DFT results

| crystal | space group | case | experiment | theory | remark | result |
|---|---|---|---|---|---|---|
| Cu2O | Cmcm | - | Cu2O (cubic, Pn-3m): formation enthalpy -168.6 kJ/mol | r2SCAN+rVV10 | - | formation energy per atom -0.4 eV atom⁻¹ |
| Au$_2$SiTe$_3$ | #36 | - | - | r2SCAN+D3(BJ) | - | lowest zone-center optical phonon frequency (negative if imaginary) 17.07 cm^-1 |
| MgIn$_2$SnN$_4$ | #121 | - | - | WC | doubtful: it includes the strain energy of another functional's geometry | formation energy per atom -0.2 eV atom⁻¹ |
| Lu$_4$N$_2$Te$_2$Se | #12 | - | - | DFT-HSE06 | - | calculated band gap 1.6 eV |
| FeNi$_2$Cu | #123 | at the lattice parameters of FePd$_2$Cu | - | PET-OMat-S (machine-learned potential) | without LO-TO splitting | highest-frequency Γ mode without LO–TO splitting 189 cm^-1 |
| Hf$_2$GaN | #194 | +1.5% [1-100] uniaxial strain | - | PET-OMat-S (machine-learned potential) | - | V/N 16 Å³/atom |
| Na$_2$MnSnCl$_6$ | #146 | - | - | DFT-PBEsol | - | total magnetic moment per atom 0.5 μB per atom |
| MgZn$_4$Te$_2$Se$_3$ | #8 | - | - | DFT-PBEsol | - | Θ$_D$ (elastic) 240.3 K |
| Cr$_5$FeIr$_2$N$_2$ | #139 | - | - | DFT-PBEsol | - | V/N 11 Å³/atom |
| SrAuO$_2$ | #12 | - | - | DFT-r2SCAN | - | unit-cell parameter a 7.089 angstrom; lattice parameter b 9.853 angstrom; lattice parameter c 3.624 angstrom; D$_{calc}$ 8.308 g cm⁻³; average distance from each atom to its closest neighbor 2.161 angstrom; β angle of the conventional unit cell 90.07 deg |
| CoNiZnSn | #119 | at the lattice parameters of CoNiZnGe | - | DFT-r2SCAN | - | total magnetic moment per atom 0.0 μB per atom |
| InGa$_3$As$_4$ | #6 | - | - | DFT (LDA) | doubtful: it includes the strain energy of another functional's geometry | formation energy per atom -0.3 eV atom⁻¹ |
| In$_3$Y$_2$SbTe$_6$ | #8 | - | - | DFT-PBEsol | - | D$_{calc}$ 6.019 g cm⁻³; average distance from each atom to its closest neighbor 3.087 angstrom; unit-cell parameter a 7.467 angstrom; lattice parameter b 12.95 angstrom; lattice parameter c 8.424 angstrom; β angle of the conventional unit cell 107.2 deg |
| In$_3$GaSbAs$_3$ | #38 | +1.2% equibiaxial strain in (100) | - | DFT-r2SCAN | - | calculated band gap 0.0 eV |
| YScO$_4$ | #8 | - | - | MACE-MPA-0 (machine-learned potential) | - | lowest zone-center optical phonon frequency (negative if imaginary) 146.1 cm^-1 |
| NaBeBi | #194 | - | - | PET-OMat-S+D3(BJ) (machine-learned potential) | - | bulk modulus B$_0$ 35 GPa |
| B2 CoGa | - | under +6.75% shear between [001] and [110] | - | SevenNet-l3i5 (machine-learned potential) | - | strain energy per atom 14.53 meV/atom; shear stress τ 5.941 GPa |
| MgMnCo$_2$ | #123 | - | - | DFT-HSE06 | doubtful: it relaxed to a cell whose proportions differ from the given one's by over 8% | lowest zone-center optical phonon frequency (negative if imaginary) 132.3 cm^-1 |
| NbCoSi | #129 | - | - | DFT-HSE06 | - | lowest zone-center optical phonon frequency (negative if imaginary) 155.6 cm^-1 |
| VNbCN | #166 | - | - | DFT-PBEsol | - | second-order elastic constant C$_{33}$ 530.6 GPa; second-order elastic constant C$_{44}$ 172.7 GPa; Poisson's ratio (Voigt–Reuss–Hill average) 0.267; polycrystalline longitudinal sound velocity 8.692 km s⁻¹; S-wave velocity of the polycrystalline material 4.899 km s⁻¹; Θ$_D$ (elastic) 759.4 K |
| K$_2$MgH$_3$F | #71 | under 1.5 GPa | - | DD-PBE0 | - | calculated lowest direct band-gap energy E$_{dir}$ 6.832 eV |
| B11 TiAg | #129 | +2.4% [110] uniaxial strain | - | BEEF-vdW | without LO-TO splitting | highest-frequency Γ mode without LO–TO splitting 293 cm^-1 |
| TaNi$_6$Ga | #123 | - | - | DFT-r2SCAN | - | lowest zone-center optical phonon frequency (negative if imaginary) 134.1 cm^-1 |
| Cr$_6$AlGaN$_2$ | #225 | - | - | DFT-PBEsol | - | formation energy per atom -0.4 eV atom⁻¹ |
| Sc$_2$Se$_3$ | #12 | - | Sc2Se3 (Sc2S3 type, orthorhombic, Fddd): density 4.55 g/cm³ (298 K) | DFT-HSE06 | - | D$_{calc}$ 4.466 g cm⁻³; average distance from each atom to its closest neighbor 2.638 angstrom; unit-cell parameter a 14.35 angstrom; lattice parameter b 3.868 angstrom; lattice parameter c 9.070 angstrom; β angle of the conventional unit cell 105.1 deg |
| Ga$_8$PAs$_3$Sb$_4$ | #160 | - | - | DFT-r2SCAN | - | lowest zone-center optical phonon frequency (negative if imaginary) 28.10 cm^-1; direction-averaged lattice contribution to the thermal conductivity at 300 K 17.58 W m⁻¹ K⁻¹; basal-plane (⊥ c) lattice thermal conductivity at T = 300 K 20.18 W m⁻¹ K⁻¹; lattice thermal conductivity κ$_L$ along c at 300 K 12.39 W m⁻¹ K⁻¹; average lattice thermal conductivity of the isotopically pure crystal at 300 K 17.93 W m⁻¹ K⁻¹ |
| cubic ZnTe | - | under +2.25% shear between [001] and [110] | unstrained ZnTe (F-43m): band gap 2.39 eV (2 K) | mBEEF | - | calculated band gap 1.6 eV |
| RbMgAuS$_2$ | #67 | - | - | PET-OMAD-S (machine-learned potential) | - | V/N 25 Å³/atom |
| Zr4GeSi | I422 | -3% biaxial strain in the (100) plane | - | HISS | - | calculated band gap 0.0 eV |
| Mg$_2$SnSiN$_4$ | #121 | - | - | r2SCAN+D3(BJ) | - | lowest zone-center optical phonon frequency (negative if imaginary) 211.4 cm^-1; orientationally averaged electronic relative permittivity ε$_r$,∞ 4.908; long-wavelength refractive index n$_∞$ averaged over polarisation directions 2.215; birefringence (n$_e$ − n$_o$) -0.172 |
| Ba$_2$Pt$_2$ZnCd | #12 | - | - | PET-MAD-S 1.6 (machine-learned potential) | - | Hill-averaged shear modulus G$_H$ 17.86 GPa; VRH-averaged elastic modulus E 48.17 GPa; highest Gamma-point phonon wavenumber of the calculated cell 181.2 cm^-1; energy relative to the composition-weighted average of BaPtZn and BaPtCd in their P63/mmc forms -1.644 meV/atom; Poisson's ratio (Voigt–Reuss–Hill average) 0.349; polycrystalline longitudinal sound velocity 2.997 km s⁻¹ |
| BaAu$_2$ZnGa | #119 | - | - | DFT-PBEsol | - | formation energy per atom -0.5 eV atom⁻¹ |